[GGA-PBE] C15 NbCo2 in Fd-3m: volume = 13 Å³ per atom; vs experiment: volume = 12.95 Å³/atom (diffraction)
[GFN1-xTB (tight binding)] ordered Ta0.25Nb0.75Se2 in #10: density of states within about 0.4 eV of the Fermi level = 0.909 states/eV per atom, shear modulus (Hill average) = 16.97 GPa, Young's modulus (Hill average) = 46.16 GPa
[GGA-PBE] TiNb in #65: density of states at the Fermi level = 1.755 states/eV per atom, mean Fermi velocity = 3.464 10⁵ m/s, shear modulus (Hill average) = 36.35 GPa, Young's modulus (Hill average) = 100.2 GPa, energy relative to the Pmmn structure = -58.97 meV/atom, Poisson's ratio (Hill average) = 0.379; vs experiment: Ti0.5Nb0.5 (alloy, β, Im-3m): Young's modulus = 85 GPa (polycrystal, annealed 800 °C, water quenched)
[GGA-PBE] GeBi2Te4, sheet: calculated band gap = 0.5 eV
[PBEsol+D3(BJ)] ordered Zn0.5Cd0.5Se0.5Te0.5 in #156: calculated smallest direct gap = 0.649 eV
[GGA-PBE] Sb2AlAs3 in #156, on the lattice of In2AlAs3: density of states within about 0.2 eV of the Fermi level = 0.440 states/eV per atom
[MACE-MPA-0 (machine-learned potential)] ordered Si0.5Ge0.5 in #51, +1.8% shear strain between [010] and [100]: lowest optical phonon at the zone centre (negative if imaginary) = 106.7 cm⁻¹
[r²SCAN] Pr2CN2O2 in #164, +1.5% uniaxial strain along [11-20]: largest spin moment on one atom = 1.834 μB
[PW91] Ti3Co2NiSi3 in #38, +3% uniaxial strain along [100]: density of states within about 0.2 eV of the Fermi level = 0.708 states/eV per atom
[MACE-MPA-0+D3(BJ) (machine-learned potential)] SC16 GaAs, -1.5% biaxial strain in the (111) plane: volume = 21 Å³ per atom; vs experiment: unstrained GaAs (F-43m): volume = 22.59 Å³/atom (diffraction)
[PET-MAD-S 1.6 (machine-learned potential)] TiSiO4 in #65, +1.5% biaxial strain in the (010) plane, other dimensions held (remark: without LO-TO splitting): highest zone-center phonon = 841 cm⁻¹
[r²SCAN] ordered ZrS0.75Se1.25 in #156, on the lattice of Pt4S3Se5: density of states within about 0.4 eV of the Fermi level = 0.104 states/eV per atom
[PET-OMat-S (machine-learned potential)] Ag3Cu3Sn2 in #38: bulk modulus = 85 GPa
[rVV10] InAl2Bi3 in #156: density of states within about 0.2 eV of the Fermi level = 0.546 states/eV per atom
[LDA] KScPb2O6 in #38, on the lattice of KScTi2O6: calculated band gap = 0.4 eV
[PET-OMAD-S+D3(BJ) (machine-learned potential)] ordered W0.25Mo0.75S2 in #187: volume = 16 Å³ per atom
[PET-OMat-S (machine-learned potential)] Ga6PNAs4 in Pmm2: formation energy = -0.3 eV per atom
[PBE+U] SrMnTaO5 in #15: lattice constant a = 6.559 Å, lattice constant b = 9.611 Å, lattice constant c = 7.589 Å, β of the conventional cell = 110.7 °
[GGA-PBE] TiNbO4 in #65: formation energy = -2.8 eV per atom
[SevenNet-0 (machine-learned potential)] ordered Zn0.5Hg0.5S in #115: volume = 23 Å³ per atom
[PW91] ordered HgTe0.25Se0.5S0.25 in #111: lowest optical phonon at the zone centre (negative if imaginary) = 14.23 cm⁻¹
[PBE+rVV10L] LaZn3Si2 in #191: calculated band gap = 0.0 eV
[r²SCAN] ordered Sc0.8In0.2N in #71: electron effective mass = 0.34 electron masses
[MACE-MPA-0+D3(BJ) (machine-learned potential)] B3N2P in #8, +2.4% uniaxial strain along [010] (remark: doubtful: it relaxed to a cell whose proportions differ from the given one's by over 8%): energy relative to the unstrained cell = 3.498 meV/atom, uniaxial stress, positive in tension = 6.121 GPa